[PET-MAD-S 1.6 (machine-learned potential)] orthorhombic Hf2ZrAl (#25), +0.8% biaxial strain in the (010) plane: V/N = 21.2 Å^3/atom
[vdW-DF-cx] 1T-titanium(IV) selenide (#164), -0.5% biaxial strain in the (0001) plane: density of electronic states g(E) within roughly 0.2 eV on either side of the Fermi level = 0.287 states/eV per atom, average vF = 3.816 10⁵ m/s, strain energy = 0.542 meV/atom, direction-averaged in-plane stress σip (positive for tension) = -0.713 GPa
[PBE] RuNbO4 (Cmmm), +1.5% shear strain between [100] and [010]: average nearest-neighbour interatomic distance = 2.014 Å, shortest center-to-vertex distance in the O coordination polyhedron = 2.006 Å, longest O–neighbour distance in the first coordination sphere = 2.047 Å
[AM05] orthorhombic PtPdGe2 (#31), +2% uniaxial strain along [100]: density of electronic states g(E) within roughly 0.2 eV on either side of the Fermi level = 0.293 states/eV per atom
[HSE06@PBE] rhombohedral InGa2AlO6 (#146), -3% uniaxial strain along [0001]: computed Eg^dir = 4.546 eV
[r2SCAN] Mo2SSe3, atomically thin sheet: computed Eg^dir = 1.575 eV
[PBE+D3(BJ)] trigonal SbBP2 (#156): calculated density = 4.864 g/cm3, average nearest-neighbour interatomic distance = 2.229 Å, lattice constant a = 3.404 Å, c lattice constant = 19.85 Å, Sb-site bond distance averaged over the first neighbor shell = 2.822 Å
[PBEsol] α-CsPbI3 (Pm-3m), at 1 GPa: computed Eg^dir = 1.010 eV
[rVV10] trigonal Nb2Pt3SSe9 (#156): density of electronic states g(E) within roughly 0.4 eV on either side of the Fermi level = 0.411 states/eV per atom
[rev-vdW-DF2] trigonal GeBi3SbTe7 (#156), +1.2% biaxial strain in the (0001) plane: computed Eg^dir = 0.260 eV
[optB88-vdW] tetragonal lithium metagallate (#141), on the lattice of LiInO2: computed Eg^dir = 1.955 eV; vs experiment: unstrained LiGaO2 (Pna21): band gap = 5.6 eV (powder, optical band gap)
[HSE06@PBE] indium(II) telluride, atomically thin sheet, on the lattice of InSe: computed Eg^dir = 2.527 eV
[PBEsol] hexagonal Ni6Ge2P (#189), +1% biaxial strain in the (0001) plane: density of electronic states g(E) within roughly 0.2 eV on either side of the Fermi level = 0.223 states/eV per atom, strain energy = 1.400 meV/atom, direction-averaged in-plane stress σip (positive for tension) = 1.449 GPa
[PBEsol] rosiaite-type calcium metaantimonate: V/N = 13.4 Å^3/atom; vs experiment: volume = 13.27 Å³/atom (294 K, diffraction)
[MACE-MPA-0 (machine-learned potential)] AlSc3O6 (Cm) (remark: without LO-TO splitting): highest-frequency Γ mode without LO–TO splitting = 674 1/cm
[PBE] hexagonal vanadium diboride, +0.8% uniaxial strain along [1-100] (remark: without LO-TO splitting): highest-frequency Γ mode without LO–TO splitting = 916 1/cm